SnGe9 (Imm2) by RPBE => E$_{form}$ 0.02 eV atom⁻¹
Bi$_{2}$Sb$_{2}$SeS$_{2}$Te$_{3}$, atomically thin sheet by PBEsol => electron affinity χ 4.70 eV
monoclinic Ge$_{4}$S$_{2}$SeTe (Pm, monoclinic), -1% biaxial strain in the (001) plane by LDA => theoretical electronic band gap 0.15 eV
Cd2STe (R3m) by PBE => compression modulus 41 GPa
monoclinic WMoSe$_{2}$Te$_{2}$ (Pm, monoclinic), +2% uniaxial strain along [100] by LDA => theoretical electronic band gap 0.00 eV
cubic SbFe$_{3}$F$_{12}$ (Im-3m, cubic) by PBE+U => net magnetic moment μ 0.31 μB/atom
orthorhombic hafnium titanate (HfTiO$_{4}$) (Pmma, orthorhombic), Pmma order with 100% unlike pairs by PBE (remark: doubtful: it includes the strain energy of another functional's geometry) => energy difference ΔE with respect to the Pmn21 ordered configuration 9.368 meV per atom
monoclinic TiSi$_{3}$O$_{8}$ (C2/m, monoclinic) by PBE => ρ 4.147 g/cm³, avg. NN distance r$_{NN}$ 1.799 Å, a 8.632 Å, unit cell dimension b 5.560 Å, unit-cell parameter c 4.340 Å, angle between the a and c axes of the conventional cell 90.84 deg
SiGe (P-3m1) by MACE-MPA-0 (machine-learned potential) => volume 21.8 Å3/atom
monoclinic ZrO2 (P21/c) by GW (G0W0@PBEsol) => theoretical electronic band gap 5.21 eV; vs observed: band gap = 5.5 eV
monoclinic TaNb$_{4}$As$_{5}$ (C2/m, monoclinic) by r²SCAN => volume 18.4 Å3/atom
WMo3Se2Te6 (Imm2), +2.25% shear strain between [001] and [100] by rVV10 => E$_{strained}$ − E$_{unstrained}$ 1.886 meV per atom, shear stress 1.059 GPa
MgCu4O5 (I-4) by MACE-MPA-0 (machine-learned potential) => G$_{VRH}$ 13.96 GPa, aggregate Young's modulus Y (VRH) 40.09 GPa, elastic tensor component C$_{11}$ 152.6 GPa, elastic tensor component C$_{12}$ 119.3 GPa, elastic tensor component C$_{13}$ 119.4 GPa, elastic tensor component C$_{33}$ 108.0 GPa
trigonal ZrWSe$_{3}$Te (P3m1, trigonal) by vdW-DF => E$_{form}$ -0.64 eV atom⁻¹
Cs2Mn3GeF12 (R-3m) by r²SCAN => net magnetic moment μ 0.28 μB/atom
cubic Na$_{2}$CdGe (F-43m, cubic) by LDA (remark: doubtful; without LO-TO splitting) => highest optical phonon frequency at Γ 215 cm⁻¹